GGA-PBE run on Pb4 Se3 Te1 in R-3m, No. 166, neutral Se on the Te site, supercell of 32 atoms finished: calculated width of the largest electronic gap close to E_F = 0.391 eV, calculated E_LUMO − E_HOMO = 0.391 eV
HSE06 hybrid DFT run on ScAlN2 in R-3m, Hg substituting for Al, 1 in 8 finished: calculated width of the largest electronic gap close to E_F = 0.669 eV, calculated E_LUMO − E_HOMO = 0.000 eV, net μ_spin per cell = 1 Bohr magnetons, maximum local spin moment = 0.121 Bohr magnetons
SCAN run on Ga1 In1 P2 in P3m1, No. 156, Hg at the Ga position, on 1 of 9 sublattice sites finished: calculated width of the largest electronic gap close to E_F = 1.023 eV, calculated E_LUMO − E_HOMO = 0.000 eV [measured: undoped Ga0.5In0.5P (alloy, F-43m): band gap = 1.9 eV (298 K, direct, random alloy (disordered Ga/In))]
HSE06+D3(BJ) run on MgZnO2 in P4/mmm, neutral O vacancy (next to 4 Mg and 2 Zn), 32-atom cell finished: calculated width of the largest electronic gap close to E_F = 2.708 eV, calculated E_LUMO − E_HOMO = 2.708 eV [measured: Mg0.5Zn0.5O (alloy): band gap = 4.5 eV (film, metastable solid solution)]
GGA-PBEsol run on Ge3 Si5 in Pm, No. 6 finished: calculated width of the largest electronic gap close to E_F = 0.313 eV, calculated E_LUMO − E_HOMO = 0.313 eV
PBE0@PBE run on spinel MgGa2O4 finished: calculated width of the largest electronic gap close to E_F = 5.457 eV, calculated E_LUMO − E_HOMO = 5.457 eV
PBE0@PBE run on F6 Rb2 Si1 in Fm-3m, No. 225 finished: calculated width of the largest electronic gap close to E_F = 10.38 eV, calculated E_LUMO − E_HOMO = 10.38 eV
DFT-LDA run on In3GaO6 in R3 finished: calculated width of the largest electronic gap close to E_F = 0.975 eV, calculated E_LUMO − E_HOMO = 0.975 eV
revPBE run on calcite-type InBO3 in R-3c, No. 167, Si at the B position, 25% Si doping finished: calculated width of the largest electronic gap close to E_F = 2.104 eV, calculated E_LUMO − E_HOMO = 0.000 eV [measured: undoped InBO3 (calcite type, R-3c): band gap = 5.3 eV (powder)]
r2SCAN+D4 run on Cd4 S1 Se3 in P-43m, No. 215 finished: calculated width of the largest electronic gap close to E_F = 1.119 eV, calculated E_LUMO − E_HOMO = 1.119 eV
GGA-PBEsol run on Mg1 O3 Si1 in C2/m, No. 12, Ag at the Mg position, on 1 of 6 sublattice sites finished: calculated width of the largest electronic gap close to E_F = 2.384 eV, calculated E_LUMO − E_HOMO = 0.000 eV [measured: undoped Mg1 O3 Si1 (enstatite, Pbca): band gap = 8.8 eV (300 K, normal-incidence specular reflectance)]
HSE06 hybrid DFT run on B2PN in P-4m2 finished: calculated width of the largest electronic gap close to E_F = 1.361 eV, calculated E_LUMO − E_HOMO = 1.361 eV
HSE06 hybrid DFT run on O3 Sr1 Ti1 in P4/mbm, No. 127, F at the O position (site 2 of 2), on 1 of 18 sublattice sites finished: calculated width of the largest electronic gap close to E_F = 3.224 eV, calculated E_LUMO − E_HOMO = 0.000 eV [measured: undoped O3 Sr1 Ti1 (Pm-3m): band gap = 3.2 eV (powder, photoelectrochemical photocurrent spectrum)]
HSE06@PBE run on Al1 In1 N2 in I-42d, No. 122, neutral Al on the In site, supercell of 32 atoms finished: calculated width of the largest electronic gap close to E_F = 2.640 eV, calculated E_LUMO − E_HOMO = 2.640 eV [measured: Al0.5In0.5N (alloy, wurtzite, P63mc): optical gap = 2.56 eV (film, sputtered on sapphire, degenerate n-type 10^20-10^21 cm-3, Burstein-Moss shifted)]
GGA-PBE run on Ag3 I2 Na3 O2 in P-4m2, No. 115, neutral O self-interstitial, supercell of 30 atoms finished: calculated width of the largest electronic gap close to E_F = 0.663 eV, calculated E_LUMO − E_HOMO = 0.663 eV
GGA-PBE run on LiIO3 in P63, neutral F interstitial, 30-atom cell finished: calculated width of the largest electronic gap close to E_F = 3.359 eV, calculated E_LUMO − E_HOMO = 0.000 eV [measured: undoped LiIO3 (P63): band gap = 4.43 eV (experimental indirect gap at room temperature)]